First-principles data

VMo2CrO6 (space group R3, rhombohedral)
functional: r2SCAN meta-GGA
lattice constant a: 4.643 Å
lattice constant c: 15.71 Å
D_calc: 6.637 g/cc
average nearest-neighbour interatomic distance: 1.981 Å
shortest center-to-vertex distance in the Cr coordination polyhedron: 1.970 Å
longest Cr bond length in the first coordination shell: 2.044 Å

Ti3V (space group Cmcm, orthorhombic)
functional: DFT (PBEsol)
lattice constant a: 7.027 Å
unit-cell parameter b: 8.429 Å
lattice constant c: 4.243 Å
D_calc: 5.142 g/cc
average nearest-neighbour interatomic distance: 2.666 Å

LaFe2C2 (space group I4/mmm, tetragonal)
functional: r2SCAN meta-GGA
lattice constant a: 3.440 Å
lattice constant c: 10.41 Å
D_calc: 7.403 g/cc
average nearest-neighbour interatomic distance: 2.135 Å
shortest center-to-vertex distance in the C coordination polyhedron: 1.919 Å
longest C bond length in the first coordination shell: 1.919 Å

Ta2TiSi2C5 (space group P3m1, trigonal), -3% (11-20) biaxial strain
functional: r2SCAN meta-GGA
lattice constant a: 3.189 Å
lattice constant c: 13.21 Å
D_calc: 7.301 g/cc
average nearest-neighbour interatomic distance: 1.943 Å
shortest center-to-vertex distance in the Ti coordination polyhedron: 1.956 Å
longest Ti bond length in the first coordination shell: 2.058 Å

Li2Pb2Se3 (space group C2/m)
functional: r2SCAN meta-GGA
lattice constant a: 13.58 Å
unit-cell parameter b: 4.350 Å
lattice constant c: 6.939 Å
D_calc: 6.089 g/cc
average nearest-neighbour interatomic distance: 2.618 Å
conventional unit-cell parameter β: 117.7 deg

silicon phosphide (space group P-3m1, trigonal), -0.5% (0001) biaxial strain
functional: r2SCAN+D3(BJ)
lattice constant a: 3.503 Å
lattice constant c: 7.642 Å
D_calc: 2.416 g/cc
average nearest-neighbour interatomic distance: 2.250 Å
shortest center-to-vertex distance in the P coordination polyhedron: 2.250 Å
longest P bond length in the first coordination shell: 2.250 Å
lab value: unstrained SiP (Cmc21): density 2.4 g/cm³ (powder)

Sn4S2SeTe (space group I-4m2, tetragonal), at 1.5 gigapascals
functional: r2SCAN meta-GGA
lattice constant a: 5.987 Å
lattice constant c: 11.87 Å
D_calc: 5.818 g/cc
average nearest-neighbour interatomic distance: 2.882 Å
average of the 6 shortest interatomic distances from the Sn site: 2.987 Å

Ta2W3Mo4 (space group P-3m1, trigonal)
functional: r2SCAN meta-GGA
lattice constant a: 4.492 Å
lattice constant c: 8.319 Å
D_calc: 14.82 g/cc
average nearest-neighbour interatomic distance: 2.728 Å

GeSb2Te4 (space group R3m)
functional: r2SCAN+rVV10
lattice constant a: 4.222 Å
lattice constant c: 42.88 Å
D_calc: 6.222 g/cc
average nearest-neighbour interatomic distance: 2.962 Å
shortest center-to-vertex distance in the Ge coordination polyhedron: 2.813 Å
longest Ge bond length in the first coordination shell: 2.813 Å
lab value: GeSb2Te4 (stable, layered, R-3m): density 6.467 g/cm³ (calculated from lattice parameters)

Ta2NiIrPt2Zn2 (space group C222), -0.8% biaxial strain in the (001) plane
functional: r2SCAN meta-GGA
lattice constant a: 5.579 Å
unit-cell parameter b: 7.331 Å
lattice constant c: 5.673 Å
D_calc: 16.23 g/cc
average nearest-neighbour interatomic distance: 2.688 Å
shortest center-to-vertex distance in the Pt coordination polyhedron: 2.677 Å

NbRh5 (space group Cmmm, orthorhombic)
functional: r2SCAN meta-GGA
lattice constant a: 3.849 Å
unit-cell parameter b: 11.50 Å
lattice constant c: 3.864 Å
D_calc: 11.79 g/cc
average nearest-neighbour interatomic distance: 2.688 Å
shortest center-to-vertex distance in the Nb coordination polyhedron: 2.685 Å

Zr3IrCoNiAl3 (space group P-6)
functional: r2SCAN meta-GGA
lattice constant a: 6.994 Å
lattice constant c: 3.447 Å
D_calc: 7.558 g/cc
average nearest-neighbour interatomic distance: 2.573 Å

Zn2PN3 (space group Cmc21, orthorhombic), -2% [100] uniaxial strain
functional: r2SCAN meta-GGA
lattice constant a: 9.142 Å
unit-cell parameter b: 5.485 Å
lattice constant c: 4.948 Å
D_calc: 5.455 g/cc
average nearest-neighbour interatomic distance: 1.748 Å
shortest center-to-vertex distance in the P coordination polyhedron: 1.608 Å
lab value: Zn2PN3 (Cmc21): a = 9.418, b = 5.44, c = 4.948 Å (powder X-ray diffraction, on the paper's own axes)

chalcopyrite copper aluminum disulfide, at 4 gigapascals
functional: DFT (PBEsol)
lattice constant a: 5.184 Å
lattice constant c: 10.34 Å
D_calc: 3.698 g/cc
average nearest-neighbour interatomic distance: 2.241 Å
shortest center-to-vertex distance in the Al coordination polyhedron: 2.240 Å
longest Al bond length in the first coordination shell: 2.240 Å
lab value: CuAlS2 (chalcopyrite, I-42d) at ambient pressure: a = 5.323, c = 10.44 Å (298 K), density 3.47 g/cm³

CdGaAlSSe3 (space group P1, triclinic), +2% (001) biaxial strain
functional: HSE06 hybrid DFT
lattice constant a: 5.868 Å
unit-cell parameter b: 5.916 Å
lattice constant c: 6.650 Å
D_calc: 4.376 g/cc
average nearest-neighbour interatomic distance: 2.379 Å
shortest center-to-vertex distance in the Cd coordination polyhedron: 2.583 Å

TiGeO4 (space group Cmmm), -1.5% uniaxial strain along [001]
functional: r2SCAN meta-GGA
lattice constant a: 6.427 Å
unit-cell parameter b: 6.449 Å
lattice constant c: 2.859 Å
D_calc: 5.171 g/cc
average nearest-neighbour interatomic distance: 1.904 Å
shortest center-to-vertex distance in the O coordination polyhedron: 1.884 Å

AlSiP (space group Cm, monoclinic)
functional: r2SCAN meta-GGA
lattice constant a: 6.676 Å
unit-cell parameter b: 3.859 Å
lattice constant c: 9.818 Å
D_calc: 2.320 g/cc
average nearest-neighbour interatomic distance: 2.338 Å
mean Si–neighbor distance (4 nearest neighbors): 2.367 Å

PdMn7 (space group Fm-3m, cubic)
functional: DFT (PBEsol)
lattice constant a: 7.057 Å
D_calc: 9.279 g/cc
average nearest-neighbour interatomic distance: 2.495 Å
shortest center-to-vertex distance in the Pd coordination polyhedron: 2.495 Å
longest Pd bond length in the first coordination shell: 2.495 Å

Ni2GaAl (space group P63/mmc, hexagonal)
functional: r2SCAN meta-GGA
lattice constant a: 3.962 Å
lattice constant c: 7.453 Å
D_calc: 7.018 g/cc
average nearest-neighbour interatomic distance: 2.407 Å

iron chromium sulfide (space group C2/m, monoclinic), -2.4% (001) biaxial strain
functional: r2SCAN meta-GGA
lattice constant a: 11.38 Å
unit-cell parameter b: 3.091 Å
lattice constant c: 5.719 Å
D_calc: 5.241 g/cc
average nearest-neighbour interatomic distance: 2.223 Å
shortest center-to-vertex distance in the S coordination polyhedron: 2.211 Å
lab value: FeCr2S4 (C2/m): a = 12.84, b = 3.44, c = 5.94 Å (X-ray diffraction, on the paper's own axes); unstrained FeCr2S4 (Cr3S4 type, C2/m): density 4.19 g/cm³

berndtite (tin disulfide) (space group P-3m1, trigonal), at 4.5 gigapascals
functional: r2SCAN+D3(BJ)
lattice constant a: 3.607 Å
lattice constant c: 5.511 Å
D_calc: 4.888 g/cc
average nearest-neighbour interatomic distance: 2.543 Å
shortest center-to-vertex distance in the Sn coordination polyhedron: 2.543 Å
longest Sn bond length in the first coordination shell: 2.543 Å
lab value: SnS2 (P-3m1) at ambient pressure: a = 3.649 Å (powder X-ray diffraction), density 4.5 g/cm³ (288 to 298 K)

Ge2SeS2 (space group Cc, monoclinic)
functional: DFT (PBEsol)
remark: doubtful
lattice constant a: 7.242 Å

ScIn2N3 (space group P-3m1), -0.5% biaxial strain in the (0001) plane
functional: r2SCAN meta-GGA
lattice constant a: 3.259 Å
lattice constant c: 7.945 Å
D_calc: 7.196 g/cc
average nearest-neighbour interatomic distance: 2.290 Å
shortest center-to-vertex distance in the Sc coordination polyhedron: 2.259 Å
longest Sc bond length in the first coordination shell: 2.259 Å

ScAl3N4 (space group Amm2, orthorhombic), +1% (010) biaxial strain
functional: r2SCAN meta-GGA
lattice constant a: 3.205 Å
unit-cell parameter b: 6.348 Å
lattice constant c: 9.103 Å
D_calc: 3.262 g/cc
average nearest-neighbour interatomic distance: 1.921 Å
shortest center-to-vertex distance in the Sc coordination polyhedron: 2.034 Å

Cu2Ga2STe3 (space group C2), +1% biaxial strain in the (001) plane
functional: HSE06 hybrid DFT
lattice constant a: 13.08 Å
unit-cell parameter b: 5.969 Å
lattice constant c: 5.830 Å
D_calc: 5.543 g/cc
average nearest-neighbour interatomic distance: 2.445 Å
shortest center-to-vertex distance in the Ga coordination polyhedron: 2.357 Å

HfZr4MoN6 (space group P3m1, trigonal)
functional: r2SCAN meta-GGA
lattice constant a: 3.124 Å
lattice constant c: 16.48 Å
D_calc: 8.622 g/cc
average nearest-neighbour interatomic distance: 2.247 Å

magnesium aluminate spinel, -1.2% [111] uniaxial strain
functional: r2SCAN meta-GGA
lattice constant a: 8.065 Å
D_calc: 3.603 g/cc
average nearest-neighbour interatomic distance: 1.914 Å
shortest center-to-vertex distance in the Al coordination polyhedron: 1.910 Å
longest Al bond length in the first coordination shell: 1.919 Å
average strain perpendicular to the loading direction: 0.240 %
lab value: unstrained MgAl2O4 (spinel, Fd-3m): a = 8.08 Å (299 K, X-ray diffraction), density 3.58 g/cm³

AlBiSbInO6 (space group R3), at 2 GPa
functional: r2SCAN meta-GGA
lattice constant a: 5.640 Å
lattice constant c: 13.97 Å
D_calc: 7.359 g/cc
average nearest-neighbour interatomic distance: 1.990 Å
average of the 6 shortest interatomic distances from the Al site: 1.944 Å

MgAg2SnSe4 (space group I-4, tetragonal)
functional: DFT (PBEsol)
lattice constant a: 6.015 Å
lattice constant c: 11.81 Å
D_calc: 5.245 g/cc
average nearest-neighbour interatomic distance: 2.577 Å

ZrTaNb2N4 (space group P3m1)
functional: r2SCAN meta-GGA
lattice constant a: 3.008 Å
lattice constant c: 11.16 Å
D_calc: 9.756 g/cc
average nearest-neighbour interatomic distance: 2.208 Å

YTl2BiSeS3 (space group Pm, monoclinic)
functional: r2SCAN meta-GGA
lattice constant a: 7.135 Å
unit-cell parameter b: 4.106 Å
lattice constant c: 7.883 Å
D_calc: 6.643 g/cc
average nearest-neighbour interatomic distance: 2.896 Å
conventional unit-cell parameter β: 107.3 deg

galena (lead sulfide)
functional: r2SCAN meta-GGA
lattice constant a: 5.975 Å
D_calc: 7.452 g/cc
average nearest-neighbour interatomic distance: 2.987 Å
mean Pb–neighbor distance (6 nearest neighbors): 2.987 Å
lab value: a = 5.936 Å (cubic, 299 K), density 7500 kg/m³ (cubic, 299 K)